DFT results

With DFT (PBE), we obtain for orthorhombic MoGeSi (#63) (+1% (010) biaxial strain) a lattice constant a of 4.686 Å, a lattice constant b of 8.041 Å, a lattice constant c of 4.681 Å, a density of 7.405 g/cm³, a mean distance to the nearest neighbour of 2.642 Å and a shortest distance from Mo to its first shell of neighbours of 2.669 Å. With GFN1-xTB (tight binding), we obtain for trigonal ordered Sn0.25Si0.25Ge0.5 (#156) (under uniaxial strain of -1.5% in the [1-100] direction) a volume of 25 Å³ per atom. Calculations on an atomically thin sheet of Ga2SeTe2 (in the Sb2SeTe2 lattice) with DFT (PBE) (remark: doubtful) yield a density of states within about 0.2 eV of the Fermi level of 0.621 states/eV per atom. Calculations on an atomically thin sheet of AgInI2 (ε = +1.6% along the shortest lattice translation, zero transverse strain) with HSE06@PBE yield a calculated smallest direct gap of 2.908 eV. Calculations on wurtzite MgO with DFT (PBEsol) yield a hole mass (harmonic mean over directions) of 0.974 m_e. Calculations on tetragonal ordered Ge0.75Si0.25 (#115) with DFT (PBEsol) yield a lowest optical phonon at the zone centre (negative if imaginary) of 81.27 cm⁻¹. With PBE+U, we obtain for orthorhombic Ca2FeF6 (#64) a lattice constant a of 16.34 Å, a lattice constant b of 5.452 Å and a lattice constant c of 5.446 Å. Calculations on trigonal NbW2MoS8 (#156) (-0.8% (0001) biaxial strain) with r2SCAN+rVV10 (remark: doubtful) yield a density of states within about 0.4 eV of the Fermi level of 0.181 states/eV per atom. With rVV10, we obtain for orthorhombic Pb2ScTaO6 (#25) a density of 8.666 g/cm³, a mean distance to the nearest neighbour of 2.076 Å, a lattice constant a of 4.066 Å, a lattice constant b of 8.218 Å, a lattice constant c of 4.223 Å and a mean distance from the Sc site to its 5 nearest neighbours of 2.087 Å. With DFT (PBE), we obtain for tetragonal ordered Zn0.5Hg0.5S (#115) (under uniaxial strain of -0.75% in the [100] direction) an energy relative to the unstrained cell of 0.163 meV/atom and a uniaxial stress, positive in tension of -0.361 GPa. With DFT (PBE), we obtain for cubic SrTiO3 (#221) (-1% (001) biaxial strain) a volume of 12 Å³ per atom. In experiments on unstrained SrTiO3 (Pm-3m), the volume is 11.91 Å³/atom (diffraction). Calculations on delta2-MoN (+0.75% (0001) biaxial strain) with DFT (PBE) yield a density of states within about 0.2 eV of the Fermi level of 0.490 states/eV per atom, a mean Fermi velocity of 6.762 10⁵ m/s, an energy relative to the unstrained cell of 2.289 meV/atom and a mean in-plane stress, positive in tension of 4.753 GPa. Calculations on B2 CoAl (Pm-3m) (+1% biaxial strain in the (001) plane) with DFT-LDA (remark: without LO-TO splitting) yield a top optical phonon of 340 cm⁻¹. With r2SCAN meta-GGA, we obtain for wurtzite InN (under uniaxial strain of +0.75% in the [1-100] direction) a volume of 16 Å³ per atom. In the lab, unstrained InN (P63mc) shows a volume of 15.39 Å³/atom (diffraction). Calculations on tetragonal MgSnO2 (#99) (under 1 GPa) with HSE06+D3(BJ) yield a calculated band gap of 2.1 eV. With r2SCAN meta-GGA, we obtain for tetragonal ScLuY2O6 (#121) an energy of formation of -3.2 eV per atom. With mBJ, we obtain for β-Si3N4 (-0.8% (0001) biaxial strain) a calculated smallest direct gap of 5.829 eV. As measured, unstrained Si3N4 (cubic spinel, Fd-3m) has a band gap of 4.8 eV (powder, soft X-ray absorption and emission spectroscopy). Calculations on L10 FeNi (#123) with DFT (PBEsol) yield a volume of 11 Å³ per atom. Measurements on FeNi (P4/mmm) find a volume of 11.49 Å³/atom (diffraction). With PET-OMat-S (machine-learned potential), we obtain for Zr5CN4 (R-3m) (at 6 GPa) a volume of 12 Å³ per atom. With PBE+D3(BJ), we obtain for hexagonal BiTeCl (#186) (+1% (0001) biaxial strain) a volume of 33 Å³ per atom. Calculations on rhombohedral K4CuP2 (#166) with DFT (PBEsol) yield an energy of formation of -0.2 eV per atom. With DFT (PBEsol), we obtain for orthorhombic MnFePtNi (#47) (remark: not the ground state) a density of states within about 0.2 eV of the Fermi level of 1.152 states/eV per atom, a mean Fermi velocity of 2.895 10⁵ m/s, a spin polarisation near the Fermi level of 27.19 % and a largest spin moment on one atom of 2.630 μB. With DFT (PBEsol), we obtain for Ti2AgIn (P4mm) (+2% uniaxial strain along [100], other dimensions held) a density of states within about 0.2 eV of the Fermi level of 0.995 states/eV per atom and a mean Fermi velocity of 2.606 10⁵ m/s. With DFT (PBEsol), we obtain for tetragonal MnZn2S3 (#119) an energy of formation of -0.7 eV per atom. Calculations on B2 YRh (under uniaxial strain of -1.5% in the [001] direction) with DFT-LDA yield a volume of 19 Å³ per atom. When unstrained YRh (Pm-3m) is measured, the volume is 19.77 Å³/atom (diffraction). With PBE+D3(BJ), we obtain for triclinic SnSeS (#1) (biaxially strained by +1% in the (001) plane, cell otherwise fixed) a hole mass (harmonic mean over directions) of 0.537 m_e, an energy relative to the unstrained cell of 2.012 meV/atom and a mean in-plane stress, positive in tension of 1.365 GPa. With DFT (PBEsol), we obtain for Sn4S7Se (R3m) (+2.4% uniaxial strain along [11-20]) a calculated band gap of 0.8 eV. With TPSS, we obtain for hexagonal Cr4AlN3 (#194) a density of states within about 0.4 eV of the Fermi level of 0.721 states/eV per atom, a spin polarisation near the Fermi level of 49.32 % and a largest spin moment on one atom of 2.276 μB. Calculations on cubic Li3Zn (#225) (in the Li3Au lattice) with PW91 (remark: without LO-TO splitting) yield a top optical phonon of 382 cm⁻¹. Calculations on tetragonal Pr2CuS4 (#139) (under 3 GPa) with DFT (PBEsol) yield a lattice constant a of 4.303 Å, a lattice constant c of 14.75 Å, a density of 5.760 g/cm³, a mean distance to the nearest neighbour of 2.462 Å, a shortest distance from Pr to its first shell of neighbours of 2.710 Å and a longest distance from Pr to its first shell of neighbours of 3.120 Å. With DFT (PBE), we obtain for orthorhombic ordered Ba0.5Sr0.5Zr0.5Ti0.5O3 (#47) (under 6 GPa) a calculated smallest direct gap of 2.436 eV. With HSE06@PBE, we obtain for monoclinic ordered MgS0.5Se0.5 (#8) a calculated smallest direct gap of 3.822 eV.